First-principles data

HSE06 run on CuGaSnSe4 (I-4), +2% biaxial strain in the (001) plane finished: computed band gap = 1.62 eV; vs experiment: unstrained CuGaSnSe4 (tetragonal): band gap = 1.42 eV
HSE06 run on Hf2TaS2Se4 (P3m1, no. 156), +0.8% uniaxial strain along [0001] finished: computed band gap = 0.00 eV
GAM run on Cs4Tl4Te4SeS (P-1, no. 2), -0.75% biaxial strain in the (001) plane finished: computed band gap = 0.00 eV
HSE06 run on WTi2O6 (P-31m, no. 162) finished: computed band gap = 0.00 eV
HSE06 run on NiPtF6 (R-3, no. 148) finished: computed band gap = 4.44 eV
AM05 run on Hf4MgN2S (P-6m2, no. 187) finished: computed band gap = 0.00 eV
HSE06 run on AlB5N3As3 (Amm2, no. 38) finished: computed band gap = 0.00 eV
HISS run on C9H10P2 (P2_1, no. 4) finished: computed band gap = 4.45 eV
DD-r²SCANH run on BaFe2As4O14 (C2/c, no. 15) (remark: not the ground state) finished: computed band gap = 4.77 eV
r²SCAN run on Cd3Zn8 (C2/m) (remark: doubtful: it relaxed to a cell whose proportions differ from the given one's by over 8%) finished: computed band gap = 0.00 eV
r²SCAN run on Pb5HgS3Te3 (P3m1, no. 156) finished: computed band gap = 0.59 eV
HSE06+D3(BJ) run on MnFeSe2 (P-4m2, no. 115), +1.5% uniaxial strain along [001] finished: computed band gap = 0.00 eV
HSE12s run on SbAs (C2/c, no. 15) finished: computed band gap = 0.00 eV; vs experiment: SbAs (R3m): band gap = 0 eV (metallic, no gap)
HSE06 run on Mg2Cd3Se4Te (Imm2, no. 44) finished: computed band gap = 1.79 eV
HSE06+D3 run on HfS3 (P2_1/m, no. 11), +1.5% uniaxial strain along [100] finished: computed band gap = 1.90 eV; vs experiment: unstrained HfS3 (ZrSe3 type, P21/m): optical gap = 2.8 eV (optical absorption)
MGGAC run on InAlSe2 (C2/c, no. 15) finished: computed band gap = 0.23 eV
HSE06 run on Sr2ScNbO6 (I4/m, no. 87) finished: computed band gap = 4.58 eV
r²SCAN run on Pd2CuGa (P4/mmm, no. 123), +0.8% biaxial strain in the (001) plane finished: computed band gap = 0.00 eV
HSE06 run on Ba4Au2SbP (P2/m, no. 10), on the lattice of Ba4Au2AsP finished: computed band gap = 0.32 eV
PBEsol+D3(BJ) run on In3GaAs3P (P4/mmm, no. 123), -2.4% biaxial strain in the (001) plane finished: computed band gap = 0.00 eV
r²SCAN run on HfTa (Pm-3m), -1.5% biaxial strain in the (001) plane finished: computed band gap = 0.00 eV
PBEsol+D3 run on Ga3AlSb4 (Cm) (remark: doubtful: the gap is so narrow that the bands may be crossed or inverted) finished: computed band gap = 0.10 eV
HSE12s run on MgNi2B2 (I4/mmm) finished: computed band gap = 0.00 eV
PBE0 run on Ga2SeS (P2/m, no. 10), +1% uniaxial strain along [010], other dimensions held finished: computed band gap = 2.79 eV
HSE06 run on Hg2TeS (P1, no. 1), +2.4% uniaxial strain along [100] finished: computed band gap = 1.32 eV
LDA run on Al3P2As (Immm, no. 71) finished: computed band gap = 0.00 eV
r²SCAN+SOC run on La2YBiTe2 (Imm2, no. 44) finished: computed band gap = 0.00 eV
HSE06 run on CsUAgSe3 (Cmcm, no. 63) (remark: doubtful) finished: computed band gap = 1.93 eV
BEEF-vdW run on Sc4ZrAg5 (P4/mmm, no. 123) finished: computed band gap = 0.00 eV
LMBJ run on MgB2S4 (I4/m, no. 87) finished: computed band gap = 3.30 eV
evGW0@r²SCAN run on Bi2Sb4SeTe8 (Cm, no. 8) finished: computed band gap = 0.53 eV
HSE06+D3(BJ) run on Ti2ReSSe5 (Cm, no. 8), on the lattice of Mo2ReSSe5 finished: computed band gap = 0.00 eV